{"compound": "titanium monosulfide(11-20) surface", "space_group": "P-6m2", "system": "11.4 Å thick", "method": "SevenNet-l3i5 (machine-learned potential)", "surface formation energy [J/m²]": 1.35}
{"compound": "3R-Nb2CS2", "system": "two-dimensional (2D) nanosheet, number of layers: 2", "method": "vdW-DF-C09", "work function Φ [eV]": 5.56}
{"compound": "KLaC2O6(100) surface", "space_group": "Pmn21", "system": "10.2 Å thick", "method": "PBEsol", "surface formation energy [J/m²]": 0.72}
{"compound": "aluminum tantalate(001) surface", "space_group": "C2/m", "system": "6.2 Å thick", "method": "PBE", "ionisation energy [eV]": 6.80}
{"compound": "rock-salt TiN", "space_group": "Fm-3m", "system": "(110) surface, 4.5 Å film", "method": "PBE", "surface formation energy [J/m²]": 2.81}
{"compound": "ScInO3", "space_group": "P63/mmc", "method": "optB88-vdW", "computed max. energy gap near EF [eV]": 2.468, "computed HOMO-LUMO energy gap ΔEHL [eV]": 2.468}
{"compound": "Pb3SiGe4", "space_group": "P-43m", "method": "PET-OMAD-S (machine-learned potential)", "bulk modulus [GPa]": 46}
{"compound": "Fe3PtNi2", "space_group": "C2/m", "system": "(100) surface, 15.3 Å film", "method": "PBEsol", "net magnetization [μB per atom]": 1.63}
{"compound": "Y2GeSiO7", "space_group": "Cm", "method": "r2SCAN", "remark": "doubtful: it includes the strain energy of another functional's geometry", "formation energy [eV atom⁻¹]": -3.20}
{"compound": "gallium(III) sulfide(110) surface", "space_group": "Imm2", "system": "13.7 Å thick", "method": "LDA", "electron affinity (EA) [eV]": 4.43}
{"compound": "antimony trioxide", "space_group": "Pccn", "method": "PBEsol", "formation energy [eV atom⁻¹]": -1.34, "measured": "formation enthalpy -708.7 kJ/mol, or -1.469 eV/atom (298 K, assessed thermochemical value)"}
{"compound": "osmium diselenide(010) surface", "space_group": "Pnnm", "system": "14.9 Å thick", "method": "r2SCAN", "remark": "doubtful: so small a gap may close between the k-points", "computed band-gap energy [eV]": 0.04}
{"compound": "aluminum sulfide", "space_group": "Cc", "system": "neutral missing S atom (site 1 of 3), 30-atom supercell, S-rich conditions", "method": "PBEsol", "remark": "doubtful: it includes the strain energy of another functional's geometry", "defect formation enthalpy ΔHf [eV]": 2.89}
{"compound": "Nb2AsP(010) surface", "space_group": "Imm2", "system": "3.4 Å thick", "method": "PET-MAD-S 1.6 (machine-learned potential)", "surface formation energy [J/m²]": 1.96}
{"compound": "TaNbC", "space_group": "P3m1", "method": "PBEsol", "DOS near EF (about ±0.2 eV) [states/eV per atom]": 0.304}
{"compound": "Ge2Si3", "space_group": "C2/m", "system": "In substituting for Ge (next to 3 Ge and 1 Si), 1 in 12", "method": "PBE", "cell length a [angstrom]": 6.847, "b lattice parameter [angstrom]": 3.953, "c [angstrom]": 16.47, "mean distance between the dopant and its 4 nearest neighbours [angstrom]": 2.574, "relative change in mean atomic volume [%]": 1.426}
{"compound": "rhombohedral chromium(III) chloride", "space_group": "R-3", "system": "two-dimensional (2D) nanosheet, number of layers: 2", "method": "r2SCAN", "electron affinity (EA) [eV]": 4.94}
{"compound": "K2TaNbO6", "space_group": "P4mm", "system": "Ru substituting for Ta, 1 in 4", "method": "PBE", "net magnetic moment of the simulation cell (spin only) [μB]": 3}
{"compound": "Hf4C3N", "space_group": "R-3m", "system": "Zr on the Hf site (next to 6 C), biaxially strained by -0.5% in the (0001) plane ({111} in cubic notation), 25% replaced by zirconium", "method": "PBE", "DOS near EF (about ±0.4 eV) [states/eV per atom]": 0.157}
{"compound": "B2AsN", "space_group": "Cm", "method": "GW (G0W0@PBE)", "computed band-gap energy [eV]": 2.75}
{"compound": "α-germanium selenide", "space_group": "Pnma", "system": "two-dimensional (2D) nanosheet, number of layers: 3", "method": "rev-vdW-DF2", "ionisation energy [eV]": 4.72, "measured": "GeSe (orthorhombic layered, Pnma): ionisation energy 5.48 eV (XPS)"}
{"compound": "Li3PS4", "space_group": "I-42m", "system": "(100) surface, 14.0 Å film", "method": "HSE06@PBE", "computed direct band gap [eV]": 3.139}
{"compound": "Lu4S5O(100) surface", "space_group": "C2", "system": "19.6 Å thick", "method": "r2SCAN", "computed band-gap energy [eV]": 2.89}
{"compound": "SnSiGe2", "space_group": "Cm", "method": "GFN1-xTB (tight binding)", "bulk modulus [GPa]": 73}